First-principles data

Q: What does r2SCAN+rVV10 with HSE06 band edges give for Re on Mo's site in 2H-MoSe2 (space group P63/mmc) (remark: a charge may not be stable)?
A: The lowest stable charge is -1 e.

Q: What does rev-vdW-DF2 give for CH3NH2 adsorbed on W(110) (remark: this method missed its lab check on binding energies)?
A: The harmonic free energy of adsorption at 10 Pa (200 °C) is -0.14 eV, the harmonic free energy of adsorption at 10 Pa (300 °C) is 0.11 eV and the harmonic free energy of adsorption at 10 Pa (400 °C) is 0.35 eV.

Task: estimate the DFT-r2SCAN result for YNiC₂ (space group Amm2, No. 38) (axes a < b < c) (remark: the lattice has imaginary phonons at 295 K in one or more functionals).
Answer: lattice constant a 3.612 Å, lattice constant b 4.483 Å and lattice constant c 5.981 Å
In experiments on YNiC2 (Amm2), a = 3.573, b = 4.508, c = 6.035 Å (orthorhombic CeNiC2-type, Amm2 setting, powder XRD, on the paper's own axes).

Task: estimate the ωB97X-D3(BJ) result for the reactant adduct in the vapor-phase protolysis step SiHCl₃ + (CH₃)₂NNH₂ → SiCl₃NHN(CH₃)₂ + H₂ (singlet).
Answer: entropy at 298 K and 1 bar relative to the separated reactants -178.6 J/(mol K) and total Hirshfeld charge on the first reactant's atoms -0.24 e